Calculated properties

crystal, space group, case, measured, theory, result
ordered Sc₀.₁₂₅Al₀.₇₅Ga₀.₁₂₅N, P3m1, under uniaxial strain of +2.4% in the [0001] direction, -, hybrid DFT (HSE06), theoretical lowest direct band-gap energy E_dir 4.251 eV; optical transition energy (median) 9.602 eV
N₂SeS₂O₂, C2/c, -, -, rev-vdW-DF2, theoretical lowest direct band-gap energy E_dir 1.458 eV
C3H9ClSi, P21/m, at 4 GPa, -, r2SCAN+D3(BJ)-ATM, theoretical lowest direct band-gap energy E_dir 6.713 eV
GeSbSe, C2/m, -, -, HSE06+D3(BJ), theoretical lowest direct band-gap energy E_dir 1.167 eV
Cu₂CaSe₂, P3̄m1, -, -, hybrid DFT (HSE06), theoretical lowest direct band-gap energy E_dir 1.827 eV; direction-averaged hole mass mh (harmonic mean) 0.331 mₑ
Al₃Ga₄P₄As₃, R3m, -, -, hybrid DFT (HSE06), theoretical lowest direct band-gap energy E_dir 2.098 eV
TiLi₂Ag₂S₄, I4̄2m, "under uniaxial strain of +2% in the [001] direction, other dimensions fixed", -, PBE0, theoretical lowest direct band-gap energy E_dir 3.961 eV; optical transition energy (median) 6.717 eV
Ba2MgSe2F2, P-4m2, -, -, GLLB-SC, theoretical lowest direct band-gap energy E_dir 5.104 eV
cinnabar-type HgSe, P3221, +1.2% shear strain between [11-20] and [1-100], unstrained HgSe (F-43m): band gap 0.0 eV (zero-gap material), DD-r2SCANH, theoretical lowest direct band-gap energy E_dir 1.482 eV; optical transition energy (median) 4.213 eV
stannite SnHgCu₂Te₄, -, (100) plane strained biaxially by -1.5%, -, PBE0, theoretical lowest direct band-gap energy E_dir 0.893 eV
Ca2CdPBi, Cmc21, -2.25% uniaxial strain along [100], -, DFT (r2SCAN), theoretical lowest direct band-gap energy E_dir 0.388 eV
Sc₄Te₃S₄, C2/m, -, -, hybrid DFT (HSE06), theoretical lowest direct band-gap energy E_dir 1.626 eV
Ba₂CN₂Cl₂, C2/m, in the Eu₂CN₂Cl₂ lattice, -, hybrid DFT (HSE06), theoretical lowest direct band-gap energy E_dir 5.311 eV
ordered Cd₀.₂₅Zn₀.₇₅S₀.₅Se₀.₅, Cmm2, in the PbZn₃S₂Se₂ lattice, -, DFT (PBEsol), theoretical lowest direct band-gap energy E_dir 0.676 eV
ordered Mg₀.₁₂₅Cd₀.₈₇₅Te, I4̄2m, -, -, hybrid DFT (HSE06), theoretical lowest direct band-gap energy E_dir 1.716 eV
YLaGeN₂O₂, P3m1, -, -, rSCAN, theoretical lowest direct band-gap energy E_dir 1.990 eV
HHgOF, Pmn21, -, -, r2SCAN-L, theoretical lowest direct band-gap energy E_dir 0.523 eV
ordered Ag₃Ta₀.₅Nb₀.₅S₄, P4̄m2, -, -, DD-RSH-CAM, theoretical lowest direct band-gap energy E_dir 3.560 eV
ordered In₀.₅Al₁.₅S₀.₅Te₂.₅, Cm, -, -, DD-r2SCANH, theoretical lowest direct band-gap energy E_dir 1.771 eV
Sb₂Se₂Te, R3̄m, under 2 GPa pressure, -, mTASK, theoretical lowest direct band-gap energy E_dir 0.762 eV
C₁₄H₁₆Cl₂N₂O₆, P1̄, "+2.4% equibiaxial strain in (100), other strain components zero", -, DD-r2SCANH, theoretical lowest direct band-gap energy E_dir 4.263 eV
Al₂InLaO₆, R32, -, -, DFT (r2SCAN), theoretical lowest direct band-gap energy E_dir 2.557 eV
SnC₂N₂O₂, P1̄, -, -, hybrid DFT (HSE06), theoretical lowest direct band-gap energy E_dir 4.636 eV
AlNi₂Hf₂As, I4̄2d, under uniaxial strain of +2% in the [001] direction, -, evGW@r2SCAN, theoretical lowest direct band-gap energy E_dir 1.140 eV
SrGeF₆, R3̄m, -, -, hybrid DFT (HSE06), theoretical lowest direct band-gap energy E_dir 8.280 eV; G_VRH 18.90 GPa; E_VRH 51.40 GPa; stiffness matrix element C11 80.68 GPa; stiffness matrix element C12 57.66 GPa; stiffness matrix element C13 36.70 GPa
C₄H₅N₃O₅, P1̄, (001) plane strained biaxially by -2.4%, -, SOGGA, theoretical lowest direct band-gap energy E_dir 2.648 eV
ordered Mg₁.₅Zn₀.₅PbS₂Se, P1, (001) plane strained biaxially by +0.75%, -, DFT (r2SCAN), theoretical lowest direct band-gap energy E_dir 2.406 eV
AlIn₅As₄Sb₂, Pmm2, -, -, hybrid DFT (HSE06), theoretical lowest direct band-gap energy E_dir 0.272 eV
Hf₃Ca₄O₁₀, I4/mmm, in the Sr₄Hf₃O₁₀ lattice, -, hybrid DFT (HSE06), theoretical lowest direct band-gap energy E_dir 5.487 eV
thiourea (CH₄N₂S) phase VI, Pnma, under 1 GPa pressure, -, r2SCAN+D3(BJ), theoretical lowest direct band-gap energy E_dir 3.662 eV
MgGeO3, R3, -3.6% biaxial strain in the (0001) plane, "unstrained MgGeO3 (Pbca): optical gap 5.68 eV (polycrystal, 295 K, diffuse reflectance)", hybrid DFT (HSE06), theoretical lowest direct band-gap energy E_dir 4.993 eV; E_strained − E_unstrained 38.37 meV atom⁻¹; average in-plane stress (tensile positive) -18.47 GPa
Pb2Hg2STe3, P3m1, on the lattice of Cd2Hg2STe3, -, TPSSh, theoretical lowest direct band-gap energy E_dir 0.672 eV